Calculated properties

compound & symmetry & system & theory & remark & result & measured \\
\hline
Hg3AsClI2 & Pm, #6 & - & DFT-PBEsol & doubtful: the gap is so narrow that the bands may be inverted & electron effective mass m* 0.05 m_e & - \\
HfSi2C3 & Pmm2, #25 & - & DFT-r2SCAN & - & volume per atom 12.1 Å^3/atom & - \\
SrAu2Ga & R-3m & - & vdW-DF2 & doubtful: it relaxed to a cell whose proportions differ from the given one's by over 8% & average DOS within approximately ±0.2 eV of the Fermi level 0.467 states/eV per atom; average Fermi velocity 6.224 10⁵ m/s; G_VRH 14.02 GPa; Hill Young's modulus EH 37.73 GPa; Voigt-Reuss-Hill Poisson ratio ν_VRH 0.345; polycrystalline P-wave velocity 2.662 km/s & - \\
BaSrMgMoO6 & F-43m, #216 & - & r2SCAN+SOC & - & theoretical band gap Eg 2.46 eV & - \\
AgSnSb & F-43m & - & DFT-HSE06 & doubtful: it includes the strain energy of another functional's geometry & ΔEf 0.10 eV atom⁻¹ & - \\
Tl2SnPbSe3 & Cm, #8 & same cell size and shape as Tl2SnPbS3 & DFT-r2SCAN & - & avg. NN distance rNN 2.838 Å; mean first-shell distance ⟨R⟩ for the Se site 2.966 Å & - \\
Sr4AsBiO & I4mm, #107 & same cell size and shape as Sr4SbBiO & DFT-PBEsol & doubtful & direction-averaged optical dielectric constant 8.984; long-wavelength refractive index n∞ averaged over polarisation directions 2.997 & - \\
HfPtS2 & R-3m, #166 & - & r2SCAN+SOC & - & ΔEf -0.99 eV atom⁻¹ & - \\
WZ indium monophosphide & - & under uniaxial strain of -0.75% in the [1-100] direction & Vashishta (force field) & - & volume per atom 25.8 Å^3/atom & unstrained InP (F-43m): volume 25.41 Å³/atom (diffraction) \\
Cu2GaPSe4 & I-42m & - & DFT-PBEsol & - & average DOS within approximately ±0.2 eV of the Fermi level 0.305 states/eV per atom & - \\
boron trisulfide & Cmc21, #36 & +1% [100] uniaxial strain, lateral dimensions fixed & DFT-r2SCAN & - & minimum optical phonon frequency ω_min at the Γ point (imaginary modes negative) 160.2 cm⁻¹; direction-averaged optical dielectric constant 6.650; long-wavelength refractive index n∞ averaged over polarisation directions 2.579 & - \\
zinc-blende beryllium selenide & - & - & PET-OMat-S (machine-learned potential) & - & κl,avg (300 K) 108.2 W/mK; average κL at 300 K (isotopically pure) 271.1 W/mK & - \\
PbHg2ZnTe4 & Pmm2, #25 & - & MACE-MPA-0 (machine-learned potential) & without LO-TO splitting & highest-frequency Γ mode without LO–TO splitting 162 cm⁻¹ & - \\
ordered BiOBr0.5I0.5 & P4mm, #99 & - & rev-vdW-DF2 & - & crystallographic density Dx 7.904 g/cm^3; avg. NN distance rNN 2.661 Å; a 3.978 Å; lattice constant c 8.720 Å; avg. NN distance at the Bi site (4 neighbors) 2.348 Å & - \\
Cu3Sn2 & C2/m & - & DFT-PBEsol & doubtful & crystallographic density Dx 8.601 g/cm^3 & - \\
MoPd3Zn2 & P4/mmm & - & DFT-r2SCAN & - & crystallographic density Dx 10.61 g/cm^3; avg. NN distance rNN 2.665 Å; a 2.798 Å; lattice constant c 10.92 Å; avg. NN distance at the Mo site (12 neighbors) 2.787 Å & - \\